First-principles data

DFT (PBE) run on UB12 (Fm-3m) finished: mean atomic volume = 7.9 Å³/atom; vs experiment: volume 8.01 Å³/atom (diffraction)